[DFT-LDA] Li3Cd (Fm-3m), on the lattice of Li3Au: elastic modulus C44 = 30.06 GPa, polycrystalline Poisson's ratio ν (Hill average) = 0.366
[PET-OMAD-S+D3(BJ) (machine-learned potential)] Rb2SnGeBr6 (P4/mmm): elastic modulus C44 = 5.99 GPa
[MACE-MPA-0 (machine-learned potential)] TiSiC2 (R3m): elastic modulus C44 = 57.38 GPa, polycrystalline Poisson's ratio ν (Hill average) = 0.334
[DFT (r2SCAN)] body-centered cubic Ta, 2 GPa: elastic modulus C44 = 81.67 GPa, polycrystalline Poisson's ratio ν (Hill average) = 0.347, longitudinal sound velocity vl (polycrystalline) = 4.286 km s⁻¹, transverse acoustic velocity vT in polycrystalline form = 2.075 km s⁻¹, ΘD (elastic) = 265.1 K; vs measured: Ta (Im-3m) at ambient pressure: C44 = 82.5 GPa (single crystal, 293 K, adiabatic), Poisson's ratio = 0.35 (annealed), longitudinal speed of sound = 4159 m/s (293 K), transverse speed of sound = 2036 m/s (293 K), Debye temperature = 240 K (compiled low-temperature limit)
[PET-OMat-S (machine-learned potential)] CaMnSSe (R3m) (remark: not the ground state): elastic modulus C44 = 30.68 GPa, polycrystalline Poisson's ratio ν (Hill average) = 0.296, longitudinal sound velocity vl (polycrystalline) = 5.019 km s⁻¹, transverse acoustic velocity vT in polycrystalline form = 2.701 km s⁻¹, ΘD (elastic) = 321.9 K
[PET-OMat-S (machine-learned potential)] Li3AuCl4 (I4/mmm): elastic modulus C44 = 10.24 GPa, polycrystalline Poisson's ratio ν (Hill average) = 0.357, longitudinal sound velocity vl (polycrystalline) = 3.397 km s⁻¹, transverse acoustic velocity vT in polycrystalline form = 1.602 km s⁻¹, ΘD (elastic) = 200.7 K
[DFT-LDA] SiSn (P63mc): elastic modulus C44 = 31.68 GPa, polycrystalline Poisson's ratio ν (Hill average) = 0.249, Vickers hardness HV from an empirical formula = 5.980 GPa, longitudinal sound velocity vl (polycrystalline) = 5.045 km s⁻¹, transverse acoustic velocity vT in polycrystalline form = 2.917 km s⁻¹, ΘD (elastic) = 324.6 K
[PET-OMAD-S (machine-learned potential)] wurtzite MgSe: elastic modulus C44 = 10.34 GPa, polycrystalline Poisson's ratio ν (Hill average) = 0.393, longitudinal sound velocity vl (polycrystalline) = 4.409 km s⁻¹, transverse acoustic velocity vT in polycrystalline form = 1.852 km s⁻¹, ΘD (elastic) = 210.1 K
[PET-OMat-S (machine-learned potential)] kesterite Ag2ZnSiSe4: elastic modulus C44 = 22.76 GPa, polycrystalline Poisson's ratio ν (Hill average) = 0.347, longitudinal sound velocity vl (polycrystalline) = 3.780 km s⁻¹, transverse acoustic velocity vT in polycrystalline form = 1.830 km s⁻¹, ΘD (elastic) = 209.7 K
[PET-OMat-S (machine-learned potential)] Li2MnV3O8 (R3m): elastic modulus C44 = 29.25 GPa, polycrystalline Poisson's ratio ν (Hill average) = 0.365, longitudinal sound velocity vl (polycrystalline) = 6.425 km s⁻¹, transverse acoustic velocity vT in polycrystalline form = 2.959 km s⁻¹, ΘD (elastic) = 448.6 K
[MACE-MPA-0+D3(BJ) (machine-learned potential)] In5As3Sb2 (R3m): elastic modulus C44 = 14.92 GPa
[MACE-MPA-0 (machine-learned potential)] YTiAl2O6 (R3): elastic modulus C44 = 83.71 GPa, polycrystalline Poisson's ratio ν (Hill average) = 0.304, longitudinal sound velocity vl (polycrystalline) = 8.022 km s⁻¹, transverse acoustic velocity vT in polycrystalline form = 4.256 km s⁻¹, ΘD (elastic) = 648.1 K